When tetradymite-type Sb2SeTe2 [R-3m] is calculated with SCAN+rVV10, the mean atomic volume is 30.7 Å³ per atom. As measured, it has a volume of 30.32 Å³/atom (302 K, diffraction).
We ran GGA-PBEsol on Cu2Ag [Cmcm] (strained +1.5% in shear between [100] and [010]) and found that its density of states N(E) averaged over approximately E_F ± 0.2 eV is 0.307 states/eV per atom, its strain energy is 0.620 meV atom⁻¹ and its stress in shear is 1.014 GPa.